Computed values

- orthorhombic La2Pt5Cu5 in Pmmm, #47: DFT (r2SCAN) G-modulus 65.6 GPa, Young's modulus 173 GPa, Poisson's ratio 0.32, ρ 12.8 g/cm³, bulk modulus B 158 GPa, Ranganathan–Ostoja-Starzewski anisotropy index 0.10
- BaSrGa2Ge2 in P-3m1: DFT (r2SCAN) G-modulus 39.6 GPa, Young's modulus 93.2 GPa, Poisson's ratio 0.18, ρ 5.35 g/cm³, bulk modulus B 47.4 GPa, Ranganathan–Ostoja-Starzewski anisotropy index 0.32
- tetragonal Sc2Mg2Co in I4/mmm, #139: DFT (r2SCAN) G-modulus 42.7 GPa, Young's modulus 103 GPa, Poisson's ratio 0.21, ρ 3.25 g/cm³, bulk modulus B 58.8 GPa, Ranganathan–Ostoja-Starzewski anisotropy index 0.87
- hexagonal Zr3RhIr2Al3 in P-62m, #189: DFT (r2SCAN) G-modulus 62.1 GPa, Young's modulus 166 GPa, Poisson's ratio 0.34, ρ 9.01 g/cm³, bulk modulus B 171 GPa, Ranganathan–Ostoja-Starzewski anisotropy index 1.4
- trigonal MnTe2 (manganese ditelluride) in P-3m1, #164: r2SCAN+rVV10 G-modulus 14.4 GPa, Young's modulus 38.1 GPa, Poisson's ratio 0.32, ρ 6.52 g/cm³, bulk modulus B 34.1 GPa, Ranganathan–Ostoja-Starzewski anisotropy index 2.2 [expt.: MnTe2 (Pa-3): density = 6.15 g/cm³ (from lattice constant), bulk modulus = 34.6 GPa (high-pressure neutron powder diffraction)]
- BaLaSn2 in Cmcm: DFT (r2SCAN) G-modulus 25.8 GPa, Young's modulus 63.7 GPa, Poisson's ratio 0.23, ρ 5.89 g/cm³, bulk modulus B 39.1 GPa, Ranganathan–Ostoja-Starzewski anisotropy index 0.30
- trigonal Al2WO6 in P-31m, #162: DFT (r2SCAN) G-modulus 185 GPa, Young's modulus 452 GPa, Poisson's ratio 0.22, ρ 6.62 g/cm³, bulk modulus B 270 GPa, Ranganathan–Ostoja-Starzewski anisotropy index 0.27
- tetragonal Sr8SbAs5 in I-4, #82: r2SCAN+rVV10 G-modulus 20.2 GPa, Young's modulus 52.0 GPa, Poisson's ratio 0.28, ρ 4.63 g/cm³, bulk modulus B 40.2 GPa, Ranganathan–Ostoja-Starzewski anisotropy index 0.86
- cubic ScNi4Cu in F-43m, #216: DFT (r2SCAN) G-modulus 81.7 GPa, Young's modulus 209 GPa, Poisson's ratio 0.28, ρ 7.74 g/cm³, bulk modulus B 158 GPa, Ranganathan–Ostoja-Starzewski anisotropy index 0.10
- orthorhombic BaZn2(BO3)2 in P212121, #19: DFT (r2SCAN) G-modulus 24.8 GPa, Young's modulus 67.1 GPa, Poisson's ratio 0.36, ρ 4.61 g/cm³, bulk modulus B 73.3 GPa, Ranganathan–Ostoja-Starzewski anisotropy index 1.6
- Rb3FeO3 in C2/m: r2SCAN+U G-modulus 15.3 GPa, Young's modulus 40.6 GPa, Poisson's ratio 0.33, ρ 4.23 g/cm³, bulk modulus B 38.4 GPa, Ranganathan–Ostoja-Starzewski anisotropy index 1.7
- monoclinic La4IrIn2 in C2/m, #12: DFT (r2SCAN) G-modulus 14.8 GPa, Young's modulus 40.1 GPa, Poisson's ratio 0.35, ρ 7.30 g/cm³, bulk modulus B 43.3 GPa, Ranganathan–Ostoja-Starzewski anisotropy index 1.1
- rhombohedral MnSnF6 in R-3, #148: r2SCAN+U G-modulus 20.4 GPa, Young's modulus 43.3 GPa, Poisson's ratio 0.06, ρ 4.13 g/cm³, bulk modulus B 11.9 GPa, Ranganathan–Ostoja-Starzewski anisotropy index 5.5 [expt.: density = 3.99 g/cm³ (LiSbF6 type, from X-ray cell)]
- monoclinic CuCr3O8 in C2/m, #12: r2SCAN+U G-modulus 33.1 GPa, Young's modulus 85.6 GPa, Poisson's ratio 0.29, ρ 4.10 g/cm³, bulk modulus B 55.1 GPa, Ranganathan–Ostoja-Starzewski anisotropy index 5.3
- hexagonal HfZnIn in P63/mmc, #194: DFT (r2SCAN) G-modulus 66.6 GPa, Young's modulus 166 GPa, Poisson's ratio 0.25, ρ 10.5 g/cm³, bulk modulus B 111 GPa, Ranganathan–Ostoja-Starzewski anisotropy index 0.15
- L12 DyAl3: DFT (r2SCAN) G-modulus 72.6 GPa, Young's modulus 169 GPa, Poisson's ratio 0.17, ρ 5.33 g/cm³, bulk modulus B 84.6 GPa, Ranganathan–Ostoja-Starzewski anisotropy index 0.00 [expt.: DyAl3 (phase not stated): density = 5.267 g/cm³ (X-ray density)]
- trigonal Sr3Mg2Cu2P4 in P-3m1, #164: DFT (r2SCAN) G-modulus 48.0 GPa, Young's modulus 116 GPa, Poisson's ratio 0.20, ρ 3.90 g/cm³, bulk modulus B 64.6 GPa, Ranganathan–Ostoja-Starzewski anisotropy index 0.06
- tetragonal Ca2Sc4As3O2 in I4/mmm, #139: DFT (r2SCAN) G-modulus 53.2 GPa, Young's modulus 134 GPa, Poisson's ratio 0.26, ρ 4.15 g/cm³, bulk modulus B 89.5 GPa, Ranganathan–Ostoja-Starzewski anisotropy index 0.12
- orthorhombic Y4Bi3Se in Cmmm, #65: r2SCAN+rVV10 G-modulus 40.2 GPa, Young's modulus 99.9 GPa, Poisson's ratio 0.24, ρ 7.52 g/cm³, bulk modulus B 64.9 GPa, Ranganathan–Ostoja-Starzewski anisotropy index 1.1
- Sc5Ge4 in C2/m: DFT (r2SCAN) G-modulus 60.7 GPa, Young's modulus 149 GPa, Poisson's ratio 0.23, ρ 4.83 g/cm³, bulk modulus B 90.0 GPa, Ranganathan–Ostoja-Starzewski anisotropy index 0.32
- SrYCuSi3 in Fmmm: DFT (r2SCAN) G-modulus 62.0 GPa, Young's modulus 149 GPa, Poisson's ratio 0.20, ρ 4.39 g/cm³, bulk modulus B 81.3 GPa, Ranganathan–Ostoja-Starzewski anisotropy index 0.22
- Pd2HfGa in Fm-3m: DFT (r2SCAN) G-modulus 14.1 GPa, Young's modulus 41.2 GPa, Poisson's ratio 0.46, ρ 11.8 g/cm³, bulk modulus B 169 GPa, Ranganathan–Ostoja-Starzewski anisotropy index 2.2
- Si(NH3)2F4·2NH3 in Cmce: r2SCAN+rVV10 G-modulus 6.2 GPa, Young's modulus 16.9 GPa, Poisson's ratio 0.37, ρ 1.60 g/cm³, bulk modulus B 20.0 GPa, Ranganathan–Ostoja-Starzewski anisotropy index 0.74
- hexagonal Sc5Si3 in P63/mcm, #193: DFT (r2SCAN) G-modulus 76.7 GPa, Young's modulus 180 GPa, Poisson's ratio 0.18, ρ 3.27 g/cm³, bulk modulus B 91.2 GPa, Ranganathan–Ostoja-Starzewski anisotropy index 0.08 [expt.: density = 3.299 g/cm³ (X-ray)]